Simulation summary

Q: What does optB88-vdW give for Sn3Se4Te2 (No. 12) (P = 1.5 GPa)?
A: The mean atomic volume is 28.2 Å³/atom.

Task: estimate the DFT (r2SCAN) result for Ag3In2CoO6 (No. 12).
Answer: mean atomic volume 13.4 Å³/atom

Task: estimate the DFT-PBEsol result for BaAg2As2 (I4/mmm) (at 20 GPa).
Answer: unit cell dimension a 4.199 Å, cell parameter along the c axis 10.60 Å, density ρ 8.935 g cm⁻³, average nearest-neighbor distance 2.629 Å and mean distance between the silver site and the 4 closest atoms 2.545 Å

In the lab, BaIr2P2 (I4/mmm) shows a volume of 19.58 Å³/atom (diffraction).
Task: estimate the revPBE result for BaIr2P2 (No. 139).
Answer: mean atomic volume 20.5 Å³/atom

Q: What does rev-vdW-DF2 give for WMoSeSTe2 (No. 156) ((0001)-plane biaxial strain: +4.5%, cell clamped out of plane)?
A: The average nearest-neighbor distance is 2.608 Å, the minimum distance from Mo to its nearest neighbors is 2.486 Å and the longest Mo–X distance (X = first-shell neighbor) is 2.753 Å.

Task: estimate the rev-vdW-DF2 result for NbReS2Te2 (No. 187).
Answer: mean atomic volume 22.0 Å³/atom

Q: What does DFT-PBE give for TiMo2NiGe8 (Pm)?
A: The mean atomic volume is 16.3 Å³/atom.

Task: estimate the GW (G₀W₀@PBE) result for Ca2AsCl (P3m1).
Answer: calculated E_g^dir 2.583 eV

Q: What does DFT-PBE give for Tl2ClBr (No. 166) (remark: doubtful)?
A: The orientationally averaged effective hole mass (harmonic average) is 0.388 m_e.

Experimentally, YTaO4 (P2/c) has an optical gap of 5.1 eV (at an unstated temperature, from absorption and luminescence, on a powder).
Task: estimate the HSE06@PBE result for M'-type YTaO4 ((001) biaxial strain, ε = -2.4%).
Answer: calculated band gap E_g 5.91 eV

Q: What does vdW-DF give for Fe2OSe (No. 166) (remark: not the ground state)?
A: The formation energy per atom is -0.48 eV/atom.

Task: estimate the BLYP result for MgSnN2 (No. 160).
Answer: mean atomic volume 15.4 Å³/atom

Q: What does Stillinger-Weber (force field) give for CdZnSe2 (No. 156)?
A: The mean atomic volume is 25.1 Å³/atom.

Experimentally, AlN (wurtzite, P63mc) has a band gap of 6.0 eV (300 K).
Task: estimate the revPBE+D3(BJ) result for AlN (No. 225).
Answer: calculated band gap E_g 4.95 eV

Q: What does DFT (r2SCAN) give for Pb3Hg2Te5 (C2/m) (+2.4% biaxial strain in the (100) plane)?
A: The density of electronic states g(E) within roughly 0.2 eV on either side of the Fermi level is 0.239 states/eV per atom.

Q: What does PBE+D3(BJ) give for HfZrS2Se2 (No. 8)?
A: The calculated band gap E_g is 0.45 eV.

Task: estimate the DFT-PBE result for MgZnO2 (P3m1).
Answer: Voigt–Reuss–Hill shear modulus 44.42 GPa, E_VRH 118.9 GPa and E − E(Pmn21) -20.81 meV atom⁻¹

Q: What does DFT-PBEsol give for InBAsP (No. 31) ((001) biaxial strain, ε = -2.4%)?
A: The calculated band gap E_g is 0.20 eV.

Task: estimate the Tersoff (force field) result for GeSi3 (Pmn21) (+1.5% biaxial strain in the (001) plane).
Answer: lowest zone-center optical phonon frequency (negative if imaginary) 133.9 1/cm

Task: estimate the DFT-PBEsol result for Ba2Nb2O7 (No. 36).
Answer: mean atomic volume 14.5 Å³/atom

Task: estimate the DFT-PBEsol result for HfZr3O8 (No. 115).
Answer: mean atomic volume 11.0 Å³/atom

Task: estimate the DFT-PBE result for TaMo (No. 65).
Answer: formation energy per atom -0.10 eV/atom

Task: estimate the PBE+D3(BJ) result for W4Se5Te3 (No. 8) ((100) biaxial strain, ε = +1.6%).
Answer: longest Se–X distance (X = first-shell neighbor) 2.564 Å and (100) out-of-plane strain -0.651 %

Q: What does revTPSS give for AlGa4As5 (No. 82)?
A: The formation energy per atom is -0.34 eV/atom.

As measured, SiC (R3m) has a volume of 10.36 Å³/atom (diffraction).
Task: estimate the DFT-PBE result for SiC (No. 8).
Answer: mean atomic volume 10.6 Å³/atom

In experiments on FeSi (P213), the smallest direct gap is 0.07 eV (cubic FeSi (B20), single crystal, 7 K, spectroscopic ellipsometry).
Task: estimate the hybrid DFT (HSE06) result for epsilon-FeSi (No. 198) (remark: doubtful: the step to a band edge, which was taken from another method's bands, may not hold here).
Answer: calculated E_g^dir 1.432 eV

Q: What does DFT-PBE give for Sc2In (No. 194)?
A: The formation energy per atom is -0.38 eV/atom.

Task: estimate the PET-OMat-S (machine-learned potential) result for Ag3Mg5 (No. 38).
Answer: bulk modulus B 51 GPa

Q: What does DFT-PBE give for SnPt3SSe7 (P3m1) (+2.4% biaxial strain in the (0001) plane)?
A: The density of electronic states g(E) within roughly 0.4 eV on either side of the Fermi level is 0.232 states/eV per atom.

Q: What does HSE06@PBE give for Hg2TeO3 (No. 28) (remark: doubtful: the step to a band edge, which was taken from another method's bands, may not hold here)?
A: The calculated E_g^dir is 2.990 eV.

When InAs (F-43m) is measured, the volume is 27.79 Å³/atom (diffraction).
Task: estimate the DFT (r2SCAN) result for rocksalt InAs.
Answer: mean atomic volume 22.9 Å³/atom

Task: estimate the DFT-PBEsol result for CrPt2CoO4 (C2/m) (+0.75% biaxial strain in the (001) plane) (remark: doubtful).
Answer: density of electronic states g(E) within roughly 0.2 eV on either side of the Fermi level 0.203 states/eV per atom, spin polarisation in the vicinity of the Fermi level -3.43 % and E_strain 1.547 meV atom⁻¹